1. niobium phosphide (P6_3/mmc): revPBE (remark: doubtful) average vF 2.997 10⁵ m/s
2. GaInAs2 (R-3m), constrained to the InGaSb2 lattice: LAK (remark: doubtful) average vF 6.417 10⁵ m/s
3. AlFeCo2 (Fm-3m): vdW-DF-cx average vF 5.989 10⁵ m/s, maximum spin magnetic moment on a single atom 2.780 μB [observed: CoFe0.5Al0.5 (Pm-3m): ordered moment 2.68 μB (film, 10 nm, for Fe, 300 K, XMCD sum rules)]
4. PbFeRu2 (Fm-3m): PBEsol average vF 3.736 10⁵ m/s, arithmetic mean of the Voigt and Reuss shear moduli 75.12 GPa, Hill Young's modulus EH 201.2 GPa, elastic stiffness constant C11 282.4 GPa, elastic stiffness constant C12 171.6 GPa, elastic stiffness constant C44 92.11 GPa
5. AuNbCSn (P3m1), under an applied pressure of 0.5 GPa: optB86b-vdW average vF 3.070 10⁵ m/s
6. antimony (Pm-3m): SCAN average vF 16.26 10⁵ m/s
7. TiGe (P63/mmc): r2SCAN average vF 3.345 10⁵ m/s
8. RhMn (Pm-3m): optB88-vdW (remark: doubtful) average vF 3.531 10⁵ m/s
9. zirconium nitride (P6_3/mmc): r2SCAN (remark: doubtful) average vF 4.638 10⁵ m/s
10. PdAu (R-3m), +1% biaxial strain in the (0001) plane, other dimensions held: PBEsol average vF 4.892 10⁵ m/s, elastic strain energy 3.897 meV atom⁻¹, mean in-plane stress σ∥ (positive = tensile) 3.837 GPa
11. TiHfSi2 (Cmmm): PBE (remark: doubtful) average vF 3.811 10⁵ m/s
12. hcp nickel, uniaxial ε_[1-100] = +1.6%, ε⊥ = 0: PBEsol (remark: doubtful) average vF 1.915 10⁵ m/s
13. NiPtCoMn (Pmmm), +3% biaxial strain parallel to (001): PBEsol average vF 2.694 10⁵ m/s, maximum spin magnetic moment on a single atom 3.104 μB
14. ZrHfN2 (P-6m2), +2.4% biaxial strain parallel to (0001): PBEsol (remark: doubtful) average vF 4.683 10⁵ m/s
15. L12-ordered AuFe3: PBE (remark: doubtful) average vF 3.044 10⁵ m/s
16. CuSiSb2 (P4/mmm), under an applied pressure of 2 GPa: PBEsol (remark: doubtful) average vF 10.13 10⁵ m/s
17. AlInNSb (P3m1): r2SCAN (remark: doubtful) average vF 4.534 10⁵ m/s
18. simple cubic arsenic: PBEsol average vF 16.83 10⁵ m/s, arithmetic mean of the Voigt and Reuss shear moduli 43.45 GPa, Hill Young's modulus EH 112.5 GPa, elastic stiffness constant C11 216.1 GPa, elastic stiffness constant C12 28.71 GPa, elastic stiffness constant C44 24.47 GPa [observed: As (R-3m): Young's modulus 39 GPa]
19. cadmium germanium phosphide (R3m): PBEsol (remark: doubtful) average vF 3.640 10⁵ m/s
20. L21 Co2MnSb: LAK average vF 8.705 10⁵ m/s, maximum spin magnetic moment on a single atom 3.626 μB
21. ScCuPCl (R3m): r2SCAN+D3(BJ)-ATM average vF 2.967 10⁵ m/s, spin polarization around the Fermi energy 64.12 %, maximum spin magnetic moment on a single atom 0.190 μB
22. Cu2ClI (R-3m): PBEsol average vF 3.275 10⁵ m/s
23. EuGeN2 (P3m1), -1.2% uniaxial strain along [1-100]: PBEsol average vF 0.948 10⁵ m/s, maximum spin magnetic moment on a single atom 6.388 μB, elastic strain energy 0.305 meV atom⁻¹, σ (uniaxial, tension positive) -0.571 GPa
24. Mn2SSe (P-6m2), under an applied pressure of 15 GPa: PBE average vF 2.588 10⁵ m/s, maximum spin magnetic moment on a single atom 2.241 μB